Calculated properties

monoclinic ordered Hf$_{0.5}$Zr$_{0.5}$S$_2$ (space group Pc, #7)
functional: MACE-MPA-0 (machine-learned potential)
volume: 20.2 Å³ per atom

rhombohedral Cr$_3$FeSi$_4$ (space group R3, #146), +3.6% biaxial strain in the (0001) plane
functional: RPBE
magnetic moment: 0.40 μB per atom

Li3P (space group Fm-3m)
functional: SevenNet-0 (machine-learned potential)
longitudinal speed of sound in a polycrystal: 6.332 km/s
transverse speed of sound in a polycrystal: 3.685 km/s
elastic Debye temperature: 515.1 K

orthorhombic Ni$_2$PdIn$_3$ (space group Cmmm, #65), +1% biaxial strain in the (001) plane
functional: CHGNet 0.3.0 (machine-learned potential)
volume: 18.8 Å³ per atom

tetragonal ordered InP$_{0.5}$As$_{0.5}$ (space group I-42d, #122), +0.5% uniaxial strain along [001]
functional: PBE
lattice constant a: 6.061 Å
lattice constant c: 12.19 Å
density: 4.977 g/cm³
mean distance to the nearest neighbour: 2.610 Å
shortest distance from As to its first shell of neighbours: 2.671 Å
longest distance from As to its first shell of neighbours: 2.671 Å

NaLaHf2O6 (space group Amm2)
functional: revPBE
remark: doubtful: it includes the strain energy of another functional's geometry
formation energy: -3.10 eV per atom

matlockite (PbFCl), -1.5% biaxial strain in the (001) plane
functional: HSE06@PBE
calculated band gap: 4.42 eV
observed: unstrained PbFCl (P4/nmm): optical gap 4.59 eV (single crystal, transmission edge)

rhombohedral B$_5$P$_3$N$_2$ (space group R3m, #160)
functional: r2SCAN
density: 3.092 g/cm³
mean distance to the nearest neighbour: 1.740 Å
lattice constant a: 2.981 Å
lattice constant c: 36.63 Å
mean distance from the N site to its 4 nearest neighbours: 1.740 Å

MgMn2S4 (space group Fd-3m), -1.5% uniaxial strain along [110]
functional: PET-OMat-S (machine-learned potential)
volume: 19.9 Å³ per atom

monoclinic HfO$_2$ (space group P2$_1$/c, #14), -3% uniaxial strain along [001], other dimensions held
functional: PET-MAD-S 1.6 (machine-learned potential)
energy relative to the unstrained cell: 8.926 meV/atom
uniaxial stress, positive in tension: -7.521 GPa

NiB (space group P63/mmc), +2% biaxial strain in the (0001) plane
functional: PET-OMat-S (machine-learned potential)
lowest optical phonon at the zone centre (negative if imaginary): 189.5 cm⁻¹

In3GaP4 (space group I-43m)
functional: LDA
calculated band gap: 0.00 eV
observed: In0.75Ga0.25P (P63mc): band gap 1.6 eV (nanostructure, 10 K, photoluminescence assigned to band-to-band emission)

trigonal InGaAlN$_3$ (space group P3m1, #156), -1.2% uniaxial strain along [0001]
functional: PBEsol
volume: 12.3 Å³ per atom

orthorhombic LaAlO$_3$ (space group Imma, #74), +1.2% biaxial strain in the (001) plane
functional: r2SCAN+D4
volume: 11.0 Å³ per atom
observed: unstrained LaAlO3 (Pm-3m): volume 11.08 Å³/atom (diffraction)

L12 NbRu$_3$, -1.6% biaxial strain in the (001) plane
functional: PBEsol
calculated band gap: 0.00 eV
observed: unstrained NbRu3 (phase not stated): band gap 0 eV (a metal, no gap)

hexagonal WCrSe$_4$ (space group P-6m2, #187)
functional: PBE
hole mass (harmonic mean over directions): 1.401 m_e